trigonal ordered HgSe₀.₅Te₀.₅ [P3m1, no. 156] | PBE (remark: doubtful) | enthalpy of formation: -0.20 eV per atom
InScAl2O6 [P21/c], +0.5% biaxial strain in the (001) plane | PBE (remark: without LO-TO splitting) | highest Γ-point phonon frequency: 766 cm^-1
ordered WS₁.₅Se₀.₅, ultrathin sheet, +0.5% in-plane uniaxial strain perpendicular to the shortest lattice vector | HSE06 | computed E_g^dir: 2.422 eV
monoclinic GeSiTi [C2/m, no. 12], (001)-plane biaxial strain: +2.4%, cell clamped out of plane | PBEsol | D(E) averaged from about 0.4 eV below to about 0.4 eV above E_F: 0.376 states/eV per atom | elastic strain energy: 13.50 meV/atom | ⟨σ_∥⟩ (tension positive): 6.271 GPa
1T-nickel ditelluride | r2SCAN+rVV10 | D(E) averaged from about 0.2 eV below to about 0.2 eV above E_F: 0.510 states/eV per atom | average v_F: 5.817 10⁵ m/s
trigonal zirconium disulfide (ZrS₂) [P3̄m1, no. 164], -1.5% (0001) biaxial strain | GW (G0W0@PBE) | computed E_g^dir: 2.291 eV
Ga2TeSe, sheet, -1% uniaxial strain in its plane, at right angles to a shortest lattice vector | r2SCAN | elastic strain energy: 0.799 meV/atom | 2D uniaxial stress σ (positive in tension): -0.674 N/m
CuPt-ordered In₀.₅Ga₀.₅Sb | r2SCAN | relative energy vs. the P3m1 polymorph: -11.17 meV/atom
tetragonal Co₂H₄Zr [I4₁/a, no. 88] | PBE | enthalpy of formation: -0.21 eV per atom
trigonal N₇V₃W₄ [P3m1, no. 156] | PBEsol | D(E) averaged from about 0.4 eV below to about 0.4 eV above E_F: 0.419 states/eV per atom
monoclinic HfPtS₄ [P2/m, no. 10] | GW (G0W0@PBE) | computed E_g: 1.35 eV
willemite-II silicon nitride [I4̄3d, no. 220], -1% (001) biaxial strain | MACE-MPA-0 (machine-learned potential) | elastic strain energy: 2.276 meV/atom | ⟨σ_∥⟩ (tension positive): -3.721 GPa
rhombohedral Ag₂I₃ [R3̄c, no. 167] | LAK | computed E_g: 0.00 eV
hexagonal NiPt [P6̄m2, no. 187] | PBE | enthalpy of formation: -0.01 eV per atom [observed: NiPt (P4/mmm): formation enthalpy -19 kJ/mol (298 K, calorimetry)]
TaIr3O8 [Cmmm], -0.75% uniaxial strain along [001] | PBE | cell length a: 6.538 Å | b lattice parameter: 6.648 Å | cell parameter along the c axis: 6.243 Å | ρ: 10.84 g/cm³ | mean nearest-neighbour (NN) spacing: 1.998 Å | shortest Ir–X distance (X in the first shell): 1.990 Å
cubic calcium titanate (CaTiO₃) [Pm3̄m, no. 221], cell parameters taken from SrTiO₃ | PBE | Hill-averaged Poisson ratio: 0.238 | longitudinal wave speed c_L in a polycrystal: 8.555 km/s | S-wave velocity of the polycrystalline material: 5.014 km/s | Debye temperature (elastic): 719.0 K [observed: CaTiO3 (perovskite, Pnma): longitudinal speed of sound 8.84 km/s (isotropic aggregate), transverse speed of sound 5.07 km/s (isotropic aggregate value); unstrained CaTiO3 (Pnma): Debye temperature 750 K (calorimetric, from low-temperature heat capacity); unstrained CaTiO3 (perovskite, Pnma): Poisson's ratio 0.25]
tetragonal Cu₂MgNd₂ [P4/mbm, no. 127], -2.4% (001) biaxial strain | PBEsol | out-of-plane strain ε_⊥ for the (001) orientation: 3.380 %
tetragonal CaFeMnP₂ [I4̄m2, no. 119], +1% (001) biaxial strain | PET-OMat-S (machine-learned potential) | elastic strain energy: 2.374 meV/atom | ⟨σ_∥⟩ (tension positive): 2.503 GPa
cubic Co₃NiSi₈ [Pm3̄m, no. 221], under 4 GPa | PBEsol | D(E) averaged from about 0.4 eV below to about 0.4 eV above E_F: 0.284 states/eV per atom
monoclinic F₅MnPb [C2/c, no. 15] | PBE+U | magnetization M: 0.00 Bohr magnetons per atom
fluorite-type nickel disilicide, uniaxially strained by +2% along [111] | LDA | volume: 12.9 Å³ per atom [observed: unstrained NiSi2 (Fm-3m): volume 13.17 Å³/atom (diffraction)]
Ba2ZrTiO6 [P4/mmm], +2% biaxial strain in the (110) plane | GLLB-SC | computed E_g: 3.61 eV [observed: unstrained Ba2ZrTiO6 (alloy, Pm-3m): band gap 3.3 eV (diffuse reflectance)]
rhombohedral BaFe₂HfO₆ [R32, no. 155] | revTPSS | computed E_g: 0.00 eV
AlN [F-43m], +1.6% uniaxial strain along [111] | PBEsol | elastic strain energy: 3.393 meV/atom | stress along the uniaxial loading direction (positive for tension): 6.604 GPa